DFT results

| Crystal | Space group | System | Theory | Remark | Average volume per atom [A^3/atom] | measured |
|---|---|---|---|---|---|---|
| TaCu2In | No. 225 | +2% (110) biaxial strain | PET-OMat-S (machine-learned potential) | - | 16.0 | - |
| PtTe5 | No. 65 | 1.5 GPa | optPBE-vdW | - | 29.9 | - |
| AuFeI4 | No. 82 | - | MACE-MPA-0 (machine-learned potential) | not the ground state | 43.7 | - |
| BaAg2TiF8 | P2/m | at 4 GPa | PBEsol | - | 14.2 | - |
| TiAuZnSn | No. 47 | - | r2SCAN | - | 17.4 | - |
| V2CuGa | No. 123 | - | HISS | - | 12.8 | - |
| Nb3Ru4Ag | No. 139 | - | TM | - | 15.5 | - |
| laitakarite (Bi4Se3) | - | ε_[1-100] = -1.5%, uniaxial | r2SCAN+D3(BJ) | - | 30.6 | unstrained Bi4Se3 (R-3m): volume = 30.08 Å³/atom (diffraction) |